Computed values

HSE gives beta-indium sesquiselenide in No. 166 a theoretical minimum direct band gap of 1.01 eV. In experiments on it, the smallest direct gap is 1.16 eV (β, in the basal plane, 300 K, optical absorption).

HSE predicts that tetragonal NiTl2SiSe4 in No. 140 has a theoretical minimum direct band gap of 1.12 eV.

HSE gives orthorhombic SnCaBa in No. 62 a theoretical minimum direct band gap of 0.68 eV.

r²SCAN predicts that orthorhombic barium tellurite in No. 33 has a theoretical minimum direct band gap of 3.46 eV. In the lab, BaTeO3 (P21/m) shows a smallest direct gap of 3.8 eV (powder, diffuse reflectance).

r2SCAN+rVV10 gives rhombohedral Pb2CO6Se in No. 146 a theoretical minimum direct band gap of 3.92 eV.

HSE predicts that monoclinic ZrK2S3 in No. 15 has a theoretical minimum direct band gap of 2.59 eV.

HSE predicts that hexagonal GaInSrP2 in No. 186 has a theoretical minimum direct band gap of 0.77 eV.

HSE gives NaBiSe2 in R-3m a theoretical minimum direct band gap of 1.84 eV.

HSE gives tetragonal tin(IV) oxide in No. 87 a theoretical minimum direct band gap of 3.85 eV. As measured, SnO2 (rutile, P42/mnm) has a band gap of 3.7 eV.

HSE predicts that rhombohedral YRbO2 in No. 166 has a theoretical minimum direct band gap of 5.33 eV, a ρ_calc of 5.02 g/cm^3 and a decomposition energy ΔEd (compound minus competing phases) of -96 meV atom⁻¹.

HSE predicts that orthorhombic ZnBaCl4 in No. 52 has a theoretical minimum direct band gap of 6.27 eV.

HSE gives orthorhombic gallium(I) chloride in No. 63 a theoretical minimum direct band gap of 2.27 eV.

HSE predicts that trigonal W2AlLi3O9 in No. 158 has a theoretical minimum direct band gap of 4.40 eV and a theoretical SOC-corrected band gap of 4.28 eV.

HSE predicts that triclinic CrCuF6 in No. 2 has a theoretical minimum direct band gap of 3.08 eV and a ρ_calc of 3.71 g/cm^3.

r²SCAN gives orthorhombic cadmium gallium oxide in No. 63 a theoretical minimum direct band gap of 2.22 eV. Measurements on CdGa2O4 (Fd-3m) find a band gap of 3.5 eV (powder, diffuse reflectance).

HSE predicts that trigonal ThCeN2Te in No. 156 has a theoretical minimum direct band gap of 1.26 eV.

HSE gives trigonal TlGe3TeBr5 in No. 156 a theoretical minimum direct band gap of 0.65 eV.

HSE predicts that Li2MgZnSb2 in Pmc21 has a theoretical minimum direct band gap of 1.00 eV, a ρ_calc of 4.34 g/cm^3 and a decomposition energy ΔEd (compound minus competing phases) of 58 meV atom⁻¹.

HSE predicts that monoclinic WSrBa2O6 in No. 12 has a theoretical minimum direct band gap of 4.45 eV.

HSE gives trigonal CdLi2S2 in No. 164 a theoretical minimum direct band gap of 3.80 eV.

r²SCAN gives orthorhombic potassium magnesium orthovanadate in No. 63 a theoretical minimum direct band gap of 3.96 eV.

HSE predicts that orthorhombic Al2ZnP4 in No. 33 has a theoretical minimum direct band gap of 2.51 eV.

HSE gives tetragonal stannic fluoride in No. 139 a theoretical minimum direct band gap of 5.86 eV.

HSE predicts that rhombohedral RhGaO3 in No. 148 has a theoretical minimum direct band gap of 3.39 eV.

HSE gives monoclinic ThLaN2Br in No. 10 a theoretical minimum direct band gap of 2.50 eV.

r2SCAN+rVV10 gives monoclinic CsSbO2 in No. 15 a theoretical minimum direct band gap of 2.75 eV.

HSE predicts that RbH2IBr2 in Cm has a theoretical minimum direct band gap of 5.52 eV.

HSE gives tetragonal GaCsO2 in No. 122 a theoretical minimum direct band gap of 4.95 eV.

HSE predicts that rhombohedral RaGeB2O6 in No. 148 has a theoretical minimum direct band gap of 6.00 eV.

HSE gives orthorhombic ZrIBr in No. 62 a theoretical minimum direct band gap of 0.91 eV.

r²SCAN gives ReAlGe in P4/nmm a theoretical minimum direct band gap of 1.02 eV.

HSE gives orthorhombic Cu2CsI3 in No. 63 a theoretical minimum direct band gap of 3.21 eV.